r2SCAN meta-GGA predicts that zircon-type tantalum borate (temperature: 300, grain: 1000) has a maximum directional lattice thermal conductivity at 300 K from the Boltzmann transport equation with r2SCAN of 51.95 W/m-K, a r2SCAN-BTE orientationally averaged lattice thermal conductivity at 300 K in the isotopically pure limit of 46.27 W/m-K, a Γ$_{4ph}$/Γ$_{total}$ of heat-carrying phonons at 300 K (r2SCAN, BTE) of 2.0 %, a thermal-conductivity-weighted median phonon mean free path at 300 K from r2SCAN BTE calculations of 190.5 nm, a lattice thermal conductivity κ$_a$ at 300 K from r2SCAN BTE calculations of 43.19 W/m-K and a component of the lattice thermal conductivity tensor along b at 300 K (DFT-r2SCAN, BTE) of 43.19 W/m-K. r2SCAN meta-GGA gives LaSbSiO$_6$ (space group P6$_3$22) (temperature: 300) a maximum directional lattice thermal conductivity at 300 K from the Boltzmann transport equation with r2SCAN of 11.51 W/m-K, a r2SCAN-BTE orientationally averaged lattice thermal conductivity at 300 K in the isotopically pure limit of 11.13 W/m-K, a Γ$_{4ph}$/Γ$_{total}$ of heat-carrying phonons at 300 K (r2SCAN, BTE) of 2.5 %, a thermal-conductivity-weighted median phonon mean free path at 300 K from r2SCAN BTE calculations of 50.9 nm, a lattice thermal conductivity κ$_a$ at 300 K from r2SCAN BTE calculations of 11.51 W/m-K and a component of the lattice thermal conductivity tensor along b at 300 K (DFT-r2SCAN, BTE) of 11.51 W/m-K. r2SCAN+rVV10 gives silver zinc tin sulfide (space group I-4) (temperature: 300) a maximum directional lattice thermal conductivity at 300 K from the Boltzmann transport equation with r2SCAN of 0.73 W/m-K, a r2SCAN-BTE orientationally averaged lattice thermal conductivity at 300 K in the isotopically pure limit of 0.71 W/m-K, a relative weight of four-phonon processes in the scattering of heat-conducting phonons at 300 K from r2SCAN with van der Waals interactions of 40 %, a thermal-conductivity-weighted median phonon mean free path at 300 K from r2SCAN BTE calculations of 4.9 nm, a lattice thermal conductivity κ$_a$ at 300 K from r2SCAN BTE calculations of 0.73 W/m-K and a component of the lattice thermal conductivity tensor along b at 300 K (DFT-r2SCAN, BTE) of 0.73 W/m-K. r2SCAN meta-GGA gives scandium aluminate (space group C2/m) (temperature: 300, grain: 20) a maximum directional lattice thermal conductivity at 300 K from the Boltzmann transport equation with r2SCAN of 37.18 W/m-K, a r2SCAN-BTE orientationally averaged lattice thermal conductivity at 300 K in the isotopically pure limit of 26.18 W/m-K, a Γ$_{4ph}$/Γ$_{total}$ of heat-carrying phonons at 300 K (r2SCAN, BTE) of 3.0 %, a thermal-conductivity-weighted median phonon mean free path at 300 K from r2SCAN BTE calculations of 65.3 nm, a lattice thermal conductivity κ$_a$ at 300 K from r2SCAN BTE calculations of 17.30 W/m-K and a component of the lattice thermal conductivity tensor along b at 300 K (DFT-r2SCAN, BTE) of 37.18 W/m-K. r2SCAN meta-GGA predicts that zinc germanium arsenide (space group P-4m2) (temperature: 300) (remark: without scattering by electrons) has a maximum directional lattice thermal conductivity at 300 K from the Boltzmann transport equation with r2SCAN of 27.66 W/m-K, a r2SCAN-BTE orientationally averaged lattice thermal conductivity at 300 K in the isotopically pure limit of 26.85 W/m-K, a lattice thermal conductivity κ$_a$ at 300 K from r2SCAN BTE calculations of 27.66 W/m-K, a component of the lattice thermal conductivity tensor along b at 300 K (DFT-r2SCAN, BTE) of 27.66 W/m-K and a c-axis phonon thermal conductivity κ$_{ph}$ at T = 300 K (Boltzmann transport equation, r²SCAN meta-GGA) of 21.92 W/m-K. Measurements on ZnGeAs2 (I-42d) find a thermal conductivity of 0.11 W/(cm K), or 11 W/(m K) (300 K). Measurements on ZnGeAs2 (chalcopyrite, I-42d) find a thermal conductivity of 0.114 W/(cm K), or 11.4 W/(m K). r2SCAN meta-GGA predicts that Ga$_3$Hg$_2$Cu$_3$Ge$_4$Te$_{16}$ (space group P2) has a maximum directional lattice thermal conductivity at 300 K from the Boltzmann transport equation with r2SCAN of 1.50 W/m-K. r2SCAN meta-GGA gives Bi$_3$YPbSi$_3$O$_{13}$ (space group P6$_3$) (temperature: 300) a maximum directional lattice thermal conductivity at 300 K from the Boltzmann transport equation with r2SCAN of 1.05 W/m-K, a r2SCAN-BTE orientationally averaged lattice thermal conductivity at 300 K in the isotopically pure limit of 1.04 W/m-K, a Γ$_{4ph}$/Γ$_{total}$ of heat-carrying phonons at 300 K (r2SCAN, BTE) of 19.2 %, a thermal-conductivity-weighted median phonon mean free path at 300 K from r2SCAN BTE calculations of 13.4 nm, a lattice thermal conductivity κ$_a$ at 300 K from r2SCAN BTE calculations of 1.03 W/m-K and a component of the lattice thermal conductivity tensor along b at 300 K (DFT-r2SCAN, BTE) of 1.03 W/m-K. r2SCAN meta-GGA predicts that YFe3RhAs12 (space group P2/c) has a maximum directional lattice thermal conductivity at 300 K from the Boltzmann transport equation with r2SCAN of 2.04 W/m-K. r2SCAN+rVV10 predicts that In$_3$AsSe$_6$ (space group P-1) has a maximum directional lattice thermal conductivity at 300 K from the Boltzmann transport equation with r2SCAN of 1.33 W/m-K. r2SCAN+rVV10 predicts that rutile germanium dioxide (temperature: 300) has a maximum directional lattice thermal conductivity at 300 K from the Boltzmann transport equation with r2SCAN of 65.02 W/m-K, a r2SCAN-BTE orientationally averaged lattice thermal conductivity at 300 K in the isotopically pure limit of 52.48 W/m-K, a Γ$_{4ph}$/Γ$_{total}$ of heat-carrying phonons at 300 K (r2SCAN, BTE) of 2.0 %, a thermal-conductivity-weighted median phonon mean free path at 300 K from r2SCAN BTE calculations of 64.7 nm, a lattice thermal conductivity κ$_a$ at 300 K from r2SCAN BTE calculations of 41.86 W/m-K and a component of the lattice thermal conductivity tensor along b at 300 K (DFT-r2SCAN, BTE) of 41.86 W/m-K. Experimentally, GeO2 (P42/mnm) has a thermal conductivity of 52.9 W/(m K) (film, 1100 nm, along c, 300 K, time-domain thermoreflectance). r2SCAN+rVV10 gives SnONH (space group P2$_1$/m) (temperature: 300) a maximum directional lattice thermal conductivity at 300 K from the Boltzmann transport equation with r2SCAN of 49.21 W/m-K, a r2SCAN-BTE orientationally averaged lattice thermal conductivity at 300 K in the isotopically pure limit of 35.75 W/m-K, a Γ$_{4ph}$/Γ$_{total}$ of heat-carrying phonons at 300 K (r2SCAN, BTE) of 3.9 %, a thermal-conductivity-weighted median phonon mean free path at 300 K from r2SCAN BTE calculations of 117.5 nm, a lattice thermal conductivity κ$_a$ at 300 K from r2SCAN BTE calculations of 44.45 W/m-K and a component of the lattice thermal conductivity tensor along b at 300 K (DFT-r2SCAN, BTE) of 49.21 W/m-K. r2SCAN meta-GGA predicts that YLuO$_3$ (space group P6$_3$cm) (temperature: 300) has a maximum directional lattice thermal conductivity at 300 K from the Boltzmann transport equation with r2SCAN of 7.70 W/m-K, a r2SCAN-BTE orientationally averaged lattice thermal conductivity at 300 K in the isotopically pure limit of 6.96 W/m-K, a Γ$_{4ph}$/Γ$_{total}$ of heat-carrying phonons at 300 K (r2SCAN, BTE) of 5.3 %, a thermal-conductivity-weighted median phonon mean free path at 300 K from r2SCAN BTE calculations of 57.5 nm, a lattice thermal conductivity κ$_a$ at 300 K from r2SCAN BTE calculations of 7.70 W/m-K and a component of the lattice thermal conductivity tensor along b at 300 K (DFT-r2SCAN, BTE) of 7.70 W/m-K. r2SCAN+rVV10 predicts that Sn2TeS (space group Pmn21) (temperature: 300) has a maximum directional lattice thermal conductivity at 300 K from the Boltzmann transport equation with r2SCAN of 2.15 W/m-K, a r2SCAN-BTE orientationally averaged lattice thermal conductivity at 300 K in the isotopically pure limit of 1.22 W/m-K, a Γ$_{4ph}$/Γ$_{total}$ of heat-carrying phonons at 300 K (r2SCAN, BTE) of 14.5 %, a thermal-conductivity-weighted median phonon mean free path at 300 K from r2SCAN BTE calculations of 8.0 nm, a lattice thermal conductivity κ$_a$ at 300 K from r2SCAN BTE calculations of 2.15 W/m-K and a component of the lattice thermal conductivity tensor along b at 300 K (DFT-r2SCAN, BTE) of 0.42 W/m-K. r2SCAN meta-GGA gives PdLu$_2$BaO$_5$ (space group Pnma) (temperature: 300) a maximum directional lattice thermal conductivity at 300 K from the Boltzmann transport equation with r2SCAN of 2.49 W/m-K, a r2SCAN-BTE orientationally averaged lattice thermal conductivity at 300 K in the isotopically pure limit of 2.22 W/m-K, a Γ$_{4ph}$/Γ$_{total}$ of heat-carrying phonons at 300 K (r2SCAN, BTE) of 9.0 %, a thermal-conductivity-weighted median phonon mean free path at 300 K from r2SCAN BTE calculations of 19.3 nm, a lattice thermal conductivity κ$_a$ at 300 K from r2SCAN BTE calculations of 2.21 W/m-K and a component of the lattice thermal conductivity tensor along b at 300 K (DFT-r2SCAN, BTE) of 2.49 W/m-K. r2SCAN meta-GGA predicts that Sn$_2$ZrO$_6$ (space group Cmmm) (temperature: 300) has a maximum directional lattice thermal conductivity at 300 K from the Boltzmann transport equation with r2SCAN of 37.08 W/m-K, a r2SCAN-BTE orientationally averaged lattice thermal conductivity at 300 K in the isotopically pure limit of 27.95 W/m-K, a Γ$_{4ph}$/Γ$_{total}$ of heat-carrying phonons at 300 K (r2SCAN, BTE) of 4.0 %, a thermal-conductivity-weighted median phonon mean free path at 300 K from r2SCAN BTE calculations of 64.4 nm, a lattice thermal conductivity κ$_a$ at 300 K from r2SCAN BTE calculations of 22.27 W/m-K and a component of the lattice thermal conductivity tensor along b at 300 K (DFT-r2SCAN, BTE) of 21.96 W/m-K. r2SCAN meta-GGA predicts that CaNaKSiS$_4$ (space group Cc) has a maximum directional lattice thermal conductivity at 300 K from the Boltzmann transport equation with r2SCAN of 1.86 W/m-K. r2SCAN+rVV10 gives InGaTe2 (space group R3m) (temperature: 300) a maximum directional lattice thermal conductivity at 300 K from the Boltzmann transport equation with r2SCAN of 8.42 W/m-K, a r2SCAN-BTE orientationally averaged lattice thermal conductivity at 300 K in the isotopically pure limit of 6.13 W/m-K, a Γ$_{4ph}$/Γ$_{total}$ of heat-carrying phonons at 300 K (r2SCAN, BTE) of 12.6 %, a thermal-conductivity-weighted median phonon mean free path at 300 K from r2SCAN BTE calculations of 76.8 nm, a lattice thermal conductivity κ$_a$ at 300 K from r2SCAN BTE calculations of 8.42 W/m-K and a component of the lattice thermal conductivity tensor along b at 300 K (DFT-r2SCAN, BTE) of 8.42 W/m-K. r2SCAN+rVV10 predicts that technetium tetrafluoride (space group I4/mmm) (temperature: 300) (remark: without scattering by spins) has a maximum directional lattice thermal conductivity at 300 K from the Boltzmann transport equation with r2SCAN of 9.77 W/m-K, a r2SCAN-BTE orientationally averaged lattice thermal conductivity at 300 K in the isotopically pure limit of 7.48 W/m-K, a lattice thermal conductivity κ$_a$ at 300 K from r2SCAN BTE calculations of 9.77 W/m-K, a component of the lattice thermal conductivity tensor along b at 300 K (DFT-r2SCAN, BTE) of 9.77 W/m-K and a c-axis phonon thermal conductivity κ$_{ph}$ at T = 300 K (Boltzmann transport equation, r²SCAN meta-GGA) of 2.89 W/m-K. r2SCAN meta-GGA predicts that TiCs$_4$SiAs$_4$ (space group I222) (temperature: 300) has a maximum directional lattice thermal conductivity at 300 K from the Boltzmann transport equation with r2SCAN of 1.32 W/m-K, a r2SCAN-BTE orientationally averaged lattice thermal conductivity at 300 K in the isotopically pure limit of 0.65 W/m-K, a Γ$_{4ph}$/Γ$_{total}$ of heat-carrying phonons at 300 K (r2SCAN, BTE) of 10.9 %, a thermal-conductivity-weighted median phonon mean free path at 300 K from r2SCAN BTE calculations of 5.1 nm, a lattice thermal conductivity κ$_a$ at 300 K from r2SCAN BTE calculations of 0.35 W/m-K and a component of the lattice thermal conductivity tensor along b at 300 K (DFT-r2SCAN, BTE) of 0.25 W/m-K. r2SCAN meta-GGA gives Mg$_2$AlO$_5$B (space group Pbam) (temperature: 300) a maximum directional lattice thermal conductivity at 300 K from the Boltzmann transport equation with r2SCAN of 29.05 W/m-K, a r2SCAN-BTE orientationally averaged lattice thermal conductivity at 300 K in the isotopically pure limit of 19.66 W/m-K, a Γ$_{4ph}$/Γ$_{total}$ of heat-carrying phonons at 300 K (r2SCAN, BTE) of 5.0 %, a thermal-conductivity-weighted median phonon mean free path at 300 K from r2SCAN BTE calculations of 31.4 nm, a lattice thermal conductivity κ$_a$ at 300 K from r2SCAN BTE calculations of 16.23 W/m-K and a component of the lattice thermal conductivity tensor along b at 300 K (DFT-r2SCAN, BTE) of 12.14 W/m-K. r2SCAN+rVV10 predicts that Zn$_3$Te$_2$Se (space group Cc) has a maximum directional lattice thermal conductivity at 300 K from the Boltzmann transport equation with r2SCAN of 11.40 W/m-K. r2SCAN+rVV10 gives CdGe$_6$Te$_7$ (space group R3) (temperature: 300) a maximum directional lattice thermal conductivity at 300 K from the Boltzmann transport equation with r2SCAN of 1.04 W/m-K, a r2SCAN-BTE orientationally averaged lattice thermal conductivity at 300 K in the isotopically pure limit of 0.92 W/m-K, a Γ$_{4ph}$/Γ$_{total}$ of heat-carrying phonons at 300 K (r2SCAN, BTE) of 16.0 %, a thermal-conductivity-weighted median phonon mean free path at 300 K from r2SCAN BTE calculations of 9.0 nm, a lattice thermal conductivity κ$_a$ at 300 K from r2SCAN BTE calculations of 1.04 W/m-K and a component of the lattice thermal conductivity tensor along b at 300 K (DFT-r2SCAN, BTE) of 1.04 W/m-K. r2SCAN meta-GGA gives SnAgCu$_2$P$_7$ (space group P2$_1$) a maximum directional lattice thermal conductivity at 300 K from the Boltzmann transport equation with r2SCAN of 2.21 W/m-K. r2SCAN+rVV10 gives half-Heusler SnCoTa (temperature: 300) a maximum directional lattice thermal conductivity at 300 K from the Boltzmann transport equation with r2SCAN of 24.61 W/m-K, a r2SCAN-BTE orientationally averaged lattice thermal conductivity at 300 K in the isotopically pure limit of 25.16 W/m-K, a Γ$_{4ph}$/Γ$_{total}$ of heat-carrying phonons at 300 K (r2SCAN, BTE) of 3.0 %, a thermal-conductivity-weighted median phonon mean free path at 300 K from r2SCAN BTE calculations of 56.1 nm, a lattice thermal conductivity κ$_a$ at 300 K from r2SCAN BTE calculations of 24.61 W/m-K and a component of the lattice thermal conductivity tensor along b at 300 K (DFT-r2SCAN, BTE) of 24.61 W/m-K. When it is measured, the thermal conductivity is 5.7 W/(m K) (300 K, less the electrons' part). r2SCAN+rVV10 gives CdSnP2 (space group P-4m2) (temperature: 300) a maximum directional lattice thermal conductivity at 300 K from the Boltzmann transport equation with r2SCAN of 20.44 W/m-K, a r2SCAN-BTE orientationally averaged lattice thermal conductivity at 300 K in the isotopically pure limit of 20.81 W/m-K, a Γ$_{4ph}$/Γ$_{total}$ of heat-carrying phonons at 300 K (r2SCAN, BTE) of 21.0 %, a thermal-conductivity-weighted median phonon mean free path at 300 K from r2SCAN BTE calculations of 172.7 nm, a lattice thermal conductivity κ$_a$ at 300 K from r2SCAN BTE calculations of 20.44 W/m-K and a component of the lattice thermal conductivity tensor along b at 300 K (DFT-r2SCAN, BTE) of 20.44 W/m-K. Experimentally, CdSnP2 (chalcopyrite, I-42d) has a thermal conductivity of 14 W/(m K) (300 K). r2SCAN meta-GGA predicts that Ni$_3$Zn$_{10}$O$_{16}$ (space group C2/m) (temperature: 300) has a maximum directional lattice thermal conductivity at 300 K from the Boltzmann transport equation with r2SCAN of 2.95 W/m-K, a r2SCAN-BTE orientationally averaged lattice thermal conductivity at 300 K in the isotopically pure limit of 2.30 W/m-K, a Γ$_{4ph}$/Γ$_{total}$ of heat-carrying phonons at 300 K (r2SCAN, BTE) of 18.6 %, a thermal-conductivity-weighted median phonon mean free path at 300 K from r2SCAN BTE calculations of 22.6 nm, a lattice thermal conductivity κ$_a$ at 300 K from r2SCAN BTE calculations of 2.80 W/m-K and a component of the lattice thermal conductivity tensor along b at 300 K (DFT-r2SCAN, BTE) of 2.13 W/m-K. r2SCAN+rVV10 gives In$_2$Cu$_2$Te$_3$S (space group C2) a maximum directional lattice thermal conductivity at 300 K from the Boltzmann transport equation with r2SCAN of 5.82 W/m-K. r2SCAN meta-GGA predicts that lutetium monochloride (space group P-6m2) (temperature: 300) (remark: without scattering by electrons; metallic, and in good metals electrons carry most of the heat; the lattice part leaves out scattering by electrons, so may be too high) has a maximum directional lattice thermal conductivity at 300 K from the Boltzmann transport equation with r2SCAN of 4.02 W/m-K, a r2SCAN-BTE orientationally averaged lattice thermal conductivity at 300 K in the isotopically pure limit of 3.28 W/m-K, a lattice thermal conductivity κ$_a$ at 300 K from r2SCAN BTE calculations of 4.02 W/m-K, a component of the lattice thermal conductivity tensor along b at 300 K (DFT-r2SCAN, BTE) of 4.02 W/m-K and a c-axis phonon thermal conductivity κ$_{ph}$ at T = 300 K (Boltzmann transport equation, r²SCAN meta-GGA) of 1.75 W/m-K. r2SCAN meta-GGA gives magnesium iron hydride (space group Fm-3m) (temperature: 300) a maximum directional lattice thermal conductivity at 300 K from the Boltzmann transport equation with r2SCAN of 7.46 W/m-K, a r2SCAN-BTE orientationally averaged lattice thermal conductivity at 300 K in the isotopically pure limit of 7.58 W/m-K, a Γ$_{4ph}$/Γ$_{total}$ of heat-carrying phonons at 300 K (r2SCAN, BTE) of 16.0 %, a thermal-conductivity-weighted median phonon mean free path at 300 K from r2SCAN BTE calculations of 12.0 nm, a lattice thermal conductivity κ$_a$ at 300 K from r2SCAN BTE calculations of 7.46 W/m-K and a component of the lattice thermal conductivity tensor along b at 300 K (DFT-r2SCAN, BTE) of 7.46 W/m-K. r2SCAN meta-GGA gives Fe$_2$Sr$_2$O$_5$ (space group Pbam) (temperature: 300) (remark: without scattering by spins) a maximum directional lattice thermal conductivity at 300 K from the Boltzmann transport equation with r2SCAN of 4.68 W/m-K, a r2SCAN-BTE orientationally averaged lattice thermal conductivity at 300 K in the isotopically pure limit of 4.43 W/m-K, a lattice thermal conductivity κ$_a$ at 300 K from r2SCAN BTE calculations of 4.56 W/m-K, a component of the lattice thermal conductivity tensor along b at 300 K (DFT-r2SCAN, BTE) of 4.01 W/m-K and a c-axis phonon thermal conductivity κ$_{ph}$ at T = 300 K (Boltzmann transport equation, r²SCAN meta-GGA) of 4.68 W/m-K. r2SCAN+rVV10 gives AuAsTe (space group C2/c) (temperature: 300) a maximum directional lattice thermal conductivity at 300 K from the Boltzmann transport equation with r2SCAN of 4.98 W/m-K, a r2SCAN-BTE orientationally averaged lattice thermal conductivity at 300 K in the isotopically pure limit of 3.73 W/m-K, a Γ$_{4ph}$/Γ$_{total}$ of heat-carrying phonons at 300 K (r2SCAN, BTE) of 8.7 %, a thermal-conductivity-weighted median phonon mean free path at 300 K from r2SCAN BTE calculations of 44.2 nm, a lattice thermal conductivity κ$_a$ at 300 K from r2SCAN BTE calculations of 4.54 W/m-K and a component of the lattice thermal conductivity tensor along b at 300 K (DFT-r2SCAN, BTE) of 1.88 W/m-K. r2SCAN meta-GGA gives BaSr3In5Ga3Ge15 (space group R3) (temperature: 300) a maximum directional lattice thermal conductivity at 300 K from the Boltzmann transport equation with r2SCAN of 0.45 W/m-K, a r2SCAN-BTE orientationally averaged lattice thermal conductivity at 300 K in the isotopically pure limit of 0.41 W/m-K, a Γ$_{4ph}$/Γ$_{total}$ of heat-carrying phonons at 300 K (r2SCAN, BTE) of 12.9 %, a thermal-conductivity-weighted median phonon mean free path at 300 K from r2SCAN BTE calculations of 5.5 nm, a lattice thermal conductivity κ$_a$ at 300 K from r2SCAN BTE calculations of 0.39 W/m-K and a component of the lattice thermal conductivity tensor along b at 300 K (DFT-r2SCAN, BTE) of 0.39 W/m-K.